DFT results

HISS predicts that the (10-10) surface of La6IrSn2 [P-62m] (7.3 Å film) has a theoretical energy gap of 0.0 eV.
HSE06 gives PdPtCaGe$_{2}$ [I$\bar{4}$m2] a theoretical energy gap of 0.0 eV.
PBEsol gives a (100)-oriented Sn$_{2}$GaNb$_{5}$ surface [C2/c] (10.6 Å thick) a theoretical energy gap of 0.0 eV. Experimentally, bulk Sn2GaNb5 (I4/mcm) has a band gap of 0 eV (a metal, no gap).
HSE06 predicts that the (100) surface of AgInSe2 [Pna21] (7.3 Å film) has a theoretical energy gap of 2.0 eV. In experiments on bulk AgInSe2 (chalcopyrite, I-42d), the band gap is 1.2 eV (298 K).
HISS predicts that a (10$\bar{1}$0)-oriented InCuSc surface [P$\bar{6}$2m] (19.0 Å thick) has a theoretical energy gap of 0.0 eV.
r2SCAN+rVV10 gives the (110) surface of LiNbFeSn [F-43m] (4.3 Å film) a theoretical energy gap of 0.0 eV.
r2SCAN gives ordered PdSe$_{0.5}$S$_{1.5}$ [P2$_{1}$] a theoretical energy gap of 0.3 eV.
HSE12 predicts that a (010)-oriented alpha-HGaO$_{2}$ surface (4.5 Å thick) has a theoretical energy gap of 5.2 eV. In the lab, HGaO2 (α, Pnma) shows an optical gap of 5.27 eV (direct allowed transition, sol-gel dip-coated film on quartz, UV-VIS absorption).
HISS gives a (11$\bar{2}$0)-oriented Cu$_{2}$NiBa surface [R$\bar{3}$m] (4.2 Å thick) a theoretical energy gap of 0.0 eV.
HSEsol+SOC gives a (10$\bar{1}$0)-oriented Al$_{6}$Cu$_{3}$Sr$_{2}$ surface [P$\bar{6}$2m] (6.7 Å thick) a theoretical energy gap of 0.0 eV.
HSE03 gives a (100)-oriented Al$_{3}$TiN$_{4}$ surface [I4/mmm] (10.3 Å thick) a theoretical energy gap of 0.0 eV.
PBEsol gives a (11$\bar{2}$0)-oriented Zn$_{2}$MgSrGe$_{2}$ surface [P$\bar{3}$m1] (6.4 Å thick) a theoretical energy gap of 0.0 eV.